Computed values

LDA run on BiSb₃S₆ (Cm) finished: volume = 24.0 Å^3/atom
LDA run on CsN₃ (R3̄m) finished: volume = 24.8 Å^3/atom
r²SCAN run on D022 VNi3 (I4/mmm), +0.75% biaxial strain in the (001) plane finished: volume = 10.9 Å^3/atom; vs experiment: unstrained VNi3 (I4/mmm): volume = 11.14 Å³/atom (diffraction)
r²SCAN+SOC run on V₂Sn (I4/mmm), at p = 3 GPa finished: volume = 15.4 Å^3/atom
r²SCAN run on GeSi2 (I41/amd), at 1.5 GPa finished: volume = 20.5 Å^3/atom
PET-MAD-S 1.6+D3(BJ) (machine-learned potential) run on CsK₂Cl₃ (P3̄m1) finished: volume = 33.7 Å^3/atom
PET-MAD-S 1.6 (machine-learned potential) run on Al₃GaSnAs₂Se (Cm) finished: volume = 24.8 Å^3/atom
mBEEF run on TiSi₃C₄ (Amm2), (001) in-plane biaxial strain of +2% finished: volume = 11.2 Å^3/atom
HSE12s run on LiPdP (F4̄3m) finished: volume = 14.6 Å^3/atom
HSE06 run on NaN3 (C2/m) finished: volume = 14.9 Å^3/atom
rVV10 run on YGaH₆ (R3̄m) finished: volume = 8.8 Å^3/atom
GGA-PBEsol run on ordered Mg₀.₃₇₅Zn₀.₆₂₅S₀.₆₂₅Se₀.₃₇₅ (P3m1) finished: volume = 21.6 Å^3/atom